According to vdW-DF-cx, BN in P-6m2, hexagonal has a calculated E_gap of 4.1 eV. Experiment gives it an optical gap of 6.04 eV (deep-UV cryogenic micro-photoluminescence of the exciton).

According to LDA, CsRbV2N4 in F-43m (+2% uniaxial strain along [110]) has an E_strained − E_unstrained of 2.483 meV per atom and an applied uniaxial stress (σ > 0 for tension) of 2.309 GPa.

According to DD-RSH-CAM, GaPO2S2 in P1 has a calculated E_gap of 5.5 eV.

According to PET-OMAD-S (machine-learned potential), Ta₂NbAsP₂ in Amm2, orthorhombic has an atomic volume of 16 A^3/atom.

At the r²SCAN level, triclinic CuWO₄ in P-1, triclinic (remark: not the ground state) shows a maximum local spin moment of 0.705 Bohr magnetons. As measured, it has an ordered moment of 0.67 μB (for Cu).

According to rigid-ion Morse (force field), Mg₆ZnO₇ in I4/mmm, tetragonal (ε_biax = +2.4% in the (110) plane) has an atomic volume of 10 A^3/atom.

According to PET-MAD-S 1.6+D3(BJ) (machine-learned potential), ZnAt₂ in P4₂/nmc, tetragonal has a formation enthalpy of -0.7 eV per atom.

At the PBEsol level, Na₂HgSe₂ in I4/mmm, tetragonal (ε_biax = +0.8% in the (001) plane) shows an atomic volume of 30 A^3/atom.